crystal  symmetry  case  experiment  functional  result
yttrium lutetium sulfide (YLuS3)  Cmcm, no. 63  neutral interstitial Lu, 30-atom cell  -  hybrid DFT (HSE06)  calculated max. energy gap near EF 1.331 eV; calculated energy of the lowest unoccupied state relative to the highest occupied state 0.000 eV
In7GaP4As4  Pmm2, no. 25  As-site S (next to 4 In), 1 in 8  -  mBEEF  calculated max. energy gap near EF 0.544 eV; calculated energy of the lowest unoccupied state relative to the highest occupied state 0.000 eV
SiN2  Pa-3  Tl substituting for Si, 1 in 16  -  AM05  calculated max. energy gap near EF 3.961 eV; calculated energy of the lowest unoccupied state relative to the highest occupied state 0.000 eV
delafossite copper(I) gallium oxide  -  -  band gap = 2.55 eV (powder, optical absorption)  vdW-DF3-opt1  calculated max. energy gap near EF 0.905 eV; calculated energy of the lowest unoccupied state relative to the highest occupied state 0.905 eV
Na2LiScCl6  R3  neutral Cl vacancy (site 1 of 2), 40-atom cell  -  HSE06+SOC  calculated max. energy gap near EF 4.402 eV; net magnetic moment of the simulation cell (spin only) 1 μ_B; highest spin magnetic moment among all atomic sites 0.500 μ_B; maximum magnitude of the site-projected orbital moment 0.019 μ_B
anatase titanium(IV) oxide  I4_1/amd, no. 141  -  band gap = 3.25 eV (anatase)  GW (G0W0@r²SCAN)  calculated max. energy gap near EF 3.778 eV; calculated energy of the lowest unoccupied state relative to the highest occupied state 3.778 eV
Ba3PAs  Cmmm, no. 65  As-site Sn (4-fold site), 1 in 6  -  hybrid DFT (HSE06)  calculated max. energy gap near EF 0.502 eV; calculated energy of the lowest unoccupied state relative to the highest occupied state 0.502 eV; net magnetic moment of the simulation cell (spin only) 1 μ_B; highest spin magnetic moment among all atomic sites 0.456 μ_B
magnesium cadmium zinc oxide (Mg6CdZnO8)  C2/m, no. 12  -  -  GW (G0W0@r²SCAN)  calculated max. energy gap near EF 4.989 eV; calculated energy of the lowest unoccupied state relative to the highest occupied state 4.989 eV
Al5As4Sb  Cm  -  -  DFT (PBEsol)  calculated max. energy gap near EF 0.983 eV; calculated energy of the lowest unoccupied state relative to the highest occupied state 0.983 eV
Ba3SeO6  R-3, no. 148  -  -  DD-RSH-CAM  calculated max. energy gap near EF 6.168 eV; calculated energy of the lowest unoccupied state relative to the highest occupied state 6.168 eV
BaH4O3  Pmc2_1, no. 26  neutral interstitial O, 32-atom cell  -  DFT (r2SCAN)  calculated max. energy gap near EF 4.697 eV; calculated energy of the lowest unoccupied state relative to the highest occupied state 4.697 eV
Ga7PAs6  Cm, no. 8  neutral vacant Ga site (site 6 of 7), 42-atom cell  -  DD-PBE0  calculated max. energy gap near EF 0.514 eV; highest spin magnetic moment among all atomic sites 0.250 μ_B